First-principles data

crystal; space group; case; functional; remark; result; experiment
Pd2Au5Ag2; C2/m; -; PET-OMAD-S (machine-learned potential); -; incompressibility 156 GPa; -
Hf2ZrSnSe8; C2/m; -; r2SCAN+rVV10; -; "a 13.14 Å; unit-cell parameter b 7.580 Å; unit-cell parameter c 7.689 Å; crystallographic density Dx 6.320 g/cm³; mean nearest-neighbour distance 2.679 Å; conventional unit-cell parameter β 124.7 deg"; -
Zr5Al2Sn; Fmmm; neutral Zr vacancy (V_Zr) (14-fold site), 32-atom host supercell; r2SCAN-L; -; electronic DOS in a window of about ±0.4 eV centered on the Fermi energy 1.057 states/eV per atom; -
K2HgSnSe4; I-42m; -; PBEsol; -; volume per atom 28 A^3/atom; volume 28.27 Å³/atom (diffraction)
CuInHfSe4; Imma; Mn-on-Cu substitution (Mn_Cu), on 1 of 4 sublattice sites; r²SCAN; doubtful: the moment doesn't fit the electron count, so bands are partly filled on this k-mesh; "total magnetic moment per cell 5.321 μ_B; highest spin magnetic moment among all atomic sites 4.356 μ_B"; -
BaMoO4; C2/c; Si-on-Mo substitution (Si_Mo), on 1 of 4 sublattice sites; r²SCAN; -; "total magnetic moment per cell 1.999 μ_B; highest spin magnetic moment among all atomic sites 0.460 μ_B"; -
K2MgH4Cr2O10; P-1; As-on-O substitution (As_O) (site 3 of 5), on 1 of 20 sublattice sites; PBEsol; -; "a 5.694 Å; unit-cell parameter b 6.527 Å; unit-cell parameter c 7.562 Å; average bond length at the dopant site (3 nearest neighbors) 2.180 Å; per-atom volume change ΔV/V0 5.016 %"; -
Y5IrZn4(110); P4/mmm; 7.4 Å thick film; r²SCAN; -; calculated band gap Eg 0.0 eV; -
Co3PdNi3; R3; Cd-on-Pd substitution (Cd_Pd), on 1 of 4 sublattice sites; BEEF-vdW; -; "electronic DOS in a window of about ±0.4 eV centered on the Fermi energy 1.129 states/eV per atom; spin polarisation in the vicinity of the Fermi level -69.30 %; total magnetic moment per cell 28.13 μ_B; highest spin magnetic moment among all atomic sites 1.759 μ_B"; -
PdBr3; C2/m; atomically thin sheet, 3-layer slab; rVV10; -; work function φ 6.0 eV; -
TaRu5Si4(101); P4/mmm; 11.4 Å thick film; HSE06; -; work function φ 4.4 eV; -
BaAs2Te2Se6; P-1; neutral As vacancy, 33-atom cell, from the pure elements; rev-vdW-DF2; doubtful: it includes the strain energy of another functional's geometry; formation energy 1.0 eV; -
YFe2BSi; I4mm; neutral Fe vacancy, 25-atom cell; HSE12s; -; "electronic DOS in a window of about ±0.4 eV centered on the Fermi energy 0.295 states/eV per atom; spin polarisation in the vicinity of the Fermi level 10.30 %; total magnetic moment per cell 27 μ_B; highest spin magnetic moment among all atomic sites 3.294 μ_B"; -
Fr2PtH2; I4/mmm; Rh substituting for Pt, 1 in 5; HSE06; doubtful; calculated widest band gap in the vicinity of the Fermi level 1.250 eV; -
NbW2MoS8; Imm2; -; vdW-DF3-opt1; -; electronic DOS in a window of about ±0.4 eV centered on the Fermi energy 0.295 states/eV per atom; -
Rb2SrZn2Se4; C2/m; -; PBEsol; -; formation energy -1.2 eV per atom; -